At the HSE06 level, Co substituting for Ti in TiO2-II [Pbcn] (12.5% Co) (remark: doubtful) shows a computed widest gap near the Fermi level of 1.760 eV. Measurements on TiO2 (Pbcn) find an optical gap of 3.18 eV (nanostructure, roughly, taken as an indirect gap, at an unstated temperature, by EELS and diffuse reflectance, on a nanocrystalline powder).
At the HSE06 level, Ge substituting for Sb (site 2 of 2) in Rb3KAg2Sb2 [Pm] (1 in 8) (remark: doubtful) shows a computed widest gap near the Fermi level of 0.883 eV.
According to r²SCAN+rVV10, S-site P (site 4 of 4) in a sheet of Hf₃TiS₄Se₄ (1 out of 12) has a computed widest gap near the Fermi level of 0.517 eV and a computed gap between filled and empty levels of 0.000 eV.
According to r²SCAN+rVV10, Pd-site In (site 2 of 3) in tetragonal palladium sulfide (1 out of 16) has a computed widest gap near the Fermi level of 0.241 eV and a computed gap between filled and empty levels of 0.000 eV. In the lab, PdS (P42/m) shows a band gap of 1.6 eV (approximate, n-type).
At the DD-r²SCANH level, a neutral O interstitial in Al7P5As2 [R3m] (56-atom cell) shows a computed widest gap near the Fermi level of 2.132 eV and a computed gap between filled and empty levels of 2.132 eV.
At the HSE06 level, LiMoS₂ [P1̄] shows a computed widest gap near the Fermi level of 1.622 eV and a computed gap between filled and empty levels of 1.622 eV.
According to DD-PBE0, a neutral As-on-Sb antisite defect in Zr₃Ni₄Sb₂As₂ [Fmm2] (supercell of 33 atoms) has a computed widest gap near the Fermi level of 0.710 eV and a computed gap between filled and empty levels of 0.710 eV.
At the HSE06 level, a neutral Hf vacancy in a sheet of hafnium triselenide (HfSe₃) (supercell of 32 atoms) (remark: doubtful) shows a computed widest gap near the Fermi level of 0.416 eV.
According to HSE06, N-site O (site 3 of 4) in CaMg₂Al₂N₄ [Cm] (8.33% O doping) has a computed widest gap near the Fermi level of 2.761 eV and a computed gap between filled and empty levels of 0.000 eV.
According to DD-r²SCANH, CaIn₂SnO₆ [R3] has a computed widest gap near the Fermi level of 4.245 eV and a computed gap between filled and empty levels of 4.245 eV.
According to r2SCAN, Ag-site Zr in AgCu₂PS₄ [Pmn2₁] (1 out of 4) has a computed widest gap near the Fermi level of 0.548 eV and a computed gap between filled and empty levels of 0.116 eV.
According to HSE06, a neutral Ga-on-In antisite defect in ordered In₀.₂₅Ga₀.₇₅N [P4̄m2] (supercell of 32 atoms) has a computed widest gap near the Fermi level of 2.127 eV and a computed gap between filled and empty levels of 2.127 eV. As measured, In0.25Ga0.75N (alloy, wurtzite, P63mc) has a band gap of 2.71 eV (film, spectroscopic ellipsometry).